DFT-LDA run on orthorhombic Ga8Ca3 (space group Immm, no. 71), +2% isotropic strain within the (001) plane finished: theoretical electronic band gap = 0.0 eV
HSE06@PBE run on rhombohedral ZrSSe (space group R3m, no. 160) finished: theoretical electronic band gap = 1.0 eV [lab value: ZrSSe (alloy, P-3m1): band gap 1.32 eV (optical absorption)]
r²SCAN run on akimotoite (MgSiO3), +3% isotropic strain within the (0001) plane finished: theoretical electronic band gap = 6.2 eV [lab value: unstrained MgSiO3 (enstatite, Pbca): band gap 8.8 eV (300 K, normal-incidence specular reflectance)]
r²SCAN run on monoclinic ordered GeSn1.5Si0.5N4 (space group Pm, no. 6), +1.5% isotropic strain within the (100) plane finished: theoretical electronic band gap = 1.4 eV
HSE06@PBE run on rhombohedral AlY2N3 (space group R3, no. 146) finished: theoretical electronic band gap = 3.6 eV
GGA-PBE run on cubic SnCs2I6 (space group Fm-3m, no. 225) finished: theoretical electronic band gap = 0.0 eV
TPSS run on tetragonal Mn4H5 (space group P-42m, no. 111) finished: theoretical electronic band gap = 0.0 eV
HSE06@PBE run on orthorhombic Cd2OFCl (space group Cmme, no. 67), same cell size and shape as Pb2OFCl finished: theoretical electronic band gap = 2.3 eV